[r2SCAN] Nb4W2Mo3 (P-3m1): formation energy = -0.10 eV per atom
[HSE06] K3Ag3SbAs (R3m), at 1.5 GPa: cell parameter a = 6.031 Å, unit cell dimension c = 21.80 Å, mass density = 4.626 g/cc, mean nearest-neighbour (NN) spacing = 2.926 Å, smallest first-neighbour distance of potassium = 3.278 Å, maximum first-shell bond length around potassium = 4.143 Å
[PET-OMat-S (machine-learned potential)] AuZnAs (P63mc): stiffness matrix element C44 = 15.53 GPa, VRH Poisson's ratio = 0.422, aggregate compressional wave velocity VP = 3.040 km/s, transverse elastic wave velocity in the polycrystal = 1.114 km/s, elastic Debye temperature θD = 135.8 K
[PBEsol+DMFT] LaCoO3 (Imma): largest persistent d-electron local moment in the paramagnet = 1.733 μB, maximum instantaneous local moment of a d shell = 2.093 μB
[SevenNet-l3i5 (machine-learned potential)] Zr4Pd5In (P4/mmm): bulk elastic modulus = 117 GPa
[HSE06+D3(BJ)] C8H6O4 (P-1): mean atomic volume = 9.6 Å³ per atom [expt.: volume = 9.85 Å³/atom (298 K, diffraction)]
[r2SCAN] ScGaAl2O6 (P-3m1), +1.5% uniaxial strain along [0001]: strain energy per atom = 1.839 meV/atom, longitudinal stress in uniaxial tension (+) or compression (−) = 4.341 GPa
[HSE06+D3(BJ)] C6N6Te3 (P21/m): electron effective mass m* = 0.79 m₀
[HSE06] SnS (P21/m), +3% biaxial strain in the (010) plane, other dimensions held: computed minimum direct band gap = 1.572 eV, strain energy per atom = 5.365 meV/atom, avg. in-plane stress (+ = tension) = 1.022 GPa [expt.: unstrained SnS (orthorhombic, Pnma): smallest direct gap = 1.3 eV (approximate)]
[HSE06+BSE] XeC2O4F2 (C2/m): Eb (lowest direct exciton) = 4.265 eV
[BEEF-vdW] EuNiSn3 (I4mm) (remark: doubtful: it includes the strain energy of another functional's geometry): formation energy = -0.39 eV per atom
[HSE06] Rb2K2AuBr2Cl (P2/m), +2.4% biaxial strain in the (001) plane: computed minimum direct band gap = 3.772 eV, strain energy per atom = 2.151 meV/atom, avg. in-plane stress (+ = tension) = 0.418 GPa
[HSE06+D3] BaIn2O4 (R-3m), on the lattice of BaBi2O4: mean nearest-neighbour (NN) spacing = 2.231 Å, first-shell ⟨d⟩ at the In site = 2.065 Å
[PBEsol] In2Te5 (C2/m): formation energy = -0.08 eV per atom [expt.: In2Te5 (phase not stated): formation enthalpy = -175.3 kJ/mol, or -0.2596 eV/atom (298.15 K)]
[vdW-DF-cx] K2CaPbBr6 (Fm-3m): computed energy gap = 3.73 eV
[r2SCAN+D3(BJ)] ZrGeO4 (P4/nbm), +1% biaxial strain in the (001) plane: mean atomic volume = 10.4 Å³ per atom [expt.: unstrained ZrGeO4 (I41/a): volume = 10.41 Å³/atom (diffraction)]
[r2SCAN] ScPt2Ga (Cmcm): average DOS within approximately ±0.2 eV of the Fermi level = 0.421 states/eV per atom
[r2SCAN] Ta2Nb2MoP5 (P-6m2), P-6m2 order with 20% unlike pairs: computed energy gap = 0.00 eV
[rev-vdW-DF2] Mo4S3SeTe4 (P3m1), +1.5% biaxial strain in the (0001) plane: strain energy per atom = 5.665 meV/atom, avg. in-plane stress (+ = tension) = 2.809 GPa
[r2SCAN] ScHfAu4 (C2/m): mean atomic volume = 18.3 Å³ per atom
[vdW-DF] MgZn7Te8 (I-42m): harmonic average of the effective mass of holes over crystal directions = 0.230 m₀
[r2SCAN] NbPt6Zn (Amm2): mean atomic volume = 15.2 Å³ per atom
[r2SCAN] LaPt3Ge (P4mm): formation energy = -1.02 eV per atom
[PET-OMat-S (machine-learned potential)] FeIr3Ga4 (Im-3m): frequency of the lowest Γ-point optical mode (negative values denote imaginary frequencies) = 92.92 cm⁻¹
[WC] Lu2SSe2 (Immm): electron effective mass m* = 0.31 m₀
[r2SCAN] Cr2Fe5Pd3 (P2/m), +2.25% shear strain between [001] and [010] (remark: doubtful: the cells may be in different spin or electronic states, so their differences needn't come from the stated change): mean nearest-neighbour (NN) spacing = 2.579 Å, smallest first-neighbour distance of chromium = 2.510 Å, maximum first-shell bond length around chromium = 2.735 Å
[PET-OMAD-S (machine-learned potential)] Ga4Al3InAs6Bi2 (Cm): frequency of the lowest Γ-point optical mode (negative values denote imaginary frequencies) = 32.81 cm⁻¹
[SevenNet-0 (machine-learned potential)] RhNiTi2Al4 (Imm2) (remark: doubtful: it relaxed to a cell whose proportions differ from the given one's by over 8%): G_VRH = 29.71 GPa, Hill-averaged Young's modulus = 83.31 GPa, VRH Poisson's ratio = 0.402, aggregate compressional wave velocity VP = 5.900 km/s, transverse elastic wave velocity in the polycrystal = 2.387 km/s, elastic Debye temperature θD = 329.7 K
[PBEsol] TaAlSi (P3_112): average DOS within approximately ±0.2 eV of the Fermi level = 0.433 states/eV per atom
[PET-MAD-S 1.6 (machine-learned potential)] MgY3Al2 (P4/mmm) (remark: without LO-TO splitting): ω_max(Γ) = 236 cm⁻¹
[EV93] Mg2NaAlSe4 (I-42m): computed minimum direct band gap = 3.297 eV
[r2SCAN] CsNaCd2Sb2 (P-3m1), +3% uniaxial strain along [1-100]: cell parameter a = 4.981 Å, unit cell dimension c = 9.430 Å, mass density = 5.213 g/cc, mean nearest-neighbour (NN) spacing = 3.117 Å, smallest first-neighbour distance of cadmium = 2.897 Å, maximum first-shell bond length around cadmium = 3.323 Å